DFT results

SevenNet-l3i5 (machine-learned potential) run on Ni8B3C (P422) finished: volume = 9 Å³ per atom
r²SCAN run on LaAu3As2 (#12) finished: mean density of states in a window of roughly ±0.4 eV centred on E_F = 0.168 states/eV per atom
PET-MAD-S 1.6+D3(BJ) (machine-learned potential) run on beta-silver aluminum oxide, under biaxial strain of -0.5% in the (001) plane finished: volume = 13 Å³ per atom; vs measured: unstrained AgAlO2 (Pna21): volume 12.73 Å³/atom (diffraction)
LDA run on inverse Heusler Fe2CoSi, (001) in-plane biaxial strain of +3%, no out-of-plane cell relaxation finished: element-resolved orbital moment for the most magnetic element = 0.028 μB, energy relative to the unstrained structure = 30.10 meV/atom, average in-plane stress (tensile positive) = 14.69 GPa
PET-MAD-S 1.6 (machine-learned potential) run on Ag5F4Cl (I4/m) (remark: without LO-TO splitting) finished: highest phonon wavenumber at q = 0 (without LO–TO splitting) = 267 cm-1
r2SCAN-L run on MgCdTe2 (#164) finished: volume = 27 Å³ per atom
BEEF-vdW run on CrPSe4 (C2/m) finished: mean density of states in a window of roughly ±0.2 eV centred on E_F = 0.397 states/eV per atom, degree of spin polarisation around E_F = 38.38 %, largest atomic spin magnetic moment = 2.623 μB
PBEsol run on InAlB2P4 (#156), under biaxial strain of -1.5% in the (0001) plane finished: volume = 16 Å³ per atom